DFT results

| compound | symmetry | system | functional | remark | calculated VBM–CBM gap [eV] | experimental value |
|---|---|---|---|---|---|---|
| Ba₂RhCd | P2₁/m | - | DFT-r2SCAN | - | 0.00 | - |
| PtZn₄ | Cm | - | DFT-r2SCAN | - | 0.00 | - |
| SnC₂H₆F₂ | P2₁/c | - | r²SCAN+rVV10 | - | 4.68 | - |
| Mo₄Te₅Se₃ | R3m | - | DFT-HSE06 | - | 1.23 | - |
| Li₁₂MgZn₁₂In₄Ge₁₆ | I4̄3m | - | DFT-PBEsol | - | 0.00 | - |
| Pd₄Au₆Po₄Te₇ | C2/m | - | r²SCAN+rVV10 | - | 0.00 | - |
| YScSi₂O₄N₂ | P1̄ | - | DFT-r2SCAN | - | 4.60 | - |
| SnGe₂Si | I4̄2d | - | DFT-HSE06 | - | 0.96 | - |
| Cs₄Ba₃Bi(CO₃)₄SeF₃ | Pmm2 | - | DFT-HSE06 | - | 1.50 | - |
| Zn₄MoO₅ | P4₂/mmc | - | r²SCAN+U | - | 1.00 | - |
| HfTaO₃N | Amm2 | - | DFT-r2SCAN | - | 2.65 | Ta0.5Hf0.5N0.5O1.5 (alloy, P21/c): band gap 2.27 eV (diffuse reflectance) |
| LuCuMgTe₃ | R3m | - | DFT-HSE06 | - | 1.49 | - |
| DyScSe₃ | Pnma | - | r²SCANh | 4f levels left out | 2.21 | - |
| Co₆C₉Te₈ | P3̄m1 | - | DFT-r2SCAN | - | 0.00 | - |
| orpiment (arsenic(III) sulfide) | - | - | DD-r²SCANH with spin-orbit coupling | - | 2.95 | band gap 2.5 eV (monoclinic) |
| Rb₂LiTaO₄ | Cmc2₁ | - | r²SCANh | - | 5.29 | - |
| wurtzite AlSb | P63mc | - | DFT-r2SCAN | - | 1.38 | AlSb (F-43m): band gap 1.63 eV (300 K, bulk) |
| Ba2RuH6 | Fm-3m | - | DFT-HSE06 | - | 3.20 | - |
| CuMoO4 | C2/m | - | r²SCAN+U | - | 2.08 | - |
| W2SiTeSe5 | P2 | - | DFT-HSE06 | - | 1.88 | - |
| Sb₂Te₂Se | P3̄m1 | - | DFT-HSE06 | - | 0.41 | Sb2Te2Se (alloy, R-3m): band gap 0.42 eV (98 K, FTIR) |
| stannic oxide (SnO₂) | P4₂/mmc | - | DFT-HSE06 | - | 2.38 | SnO2 (rutile, P42/mnm): band gap 3.62 eV (298 K) |
| Nb2V2O5 | C2/m | - | r²SCAN+U | - | 0.00 | - |
| Li₄Al₂Ti₅Nb₄O₂₅ | P1 | - | DFT-HSE06 | - | 3.78 | - |
| Li2AuTaTe4 | Pma2 | - | DFT-HSE06 | - | 1.84 | - |
| Ca₂Sc₇Ni₆Bi₇Te₂ | I4̄m2 | spin-paired calculation | DFT-r2SCAN | - | 0.00 | - |
| WRe₉Ru₂Os₃ | P6̄2m | - | DFT-r2SCAN | - | 0.00 | - |
| KInBi3P | Pnma | - | DFT-HSE06 | without spin-orbit coupling | 0.25 | - |
| nitrogen(III) fluoride (NF₃) | P6₃ | - | DFT-HSE06 | - | 9.13 | - |
| Mg2SiO4 | Fd-3m | - | DFT-HSE06 | - | 6.99 | Mg2SiO4 (forsterite, Pnma): optical gap 7.5 eV (single crystal, onset of absorption, possibly excitonic, band gap may be higher, optical transmission) |
| niobium disulphide (NbS₂) | P6₃/mmc | - | r²SCAN+rVV10 | - | 0.00 | NbS2 (phase not stated): band gap 0 eV (a metal, no gap) |
| Zn₄CoS₅ | I4̄ | - | DFT-HSE06 | - | 3.30 | - |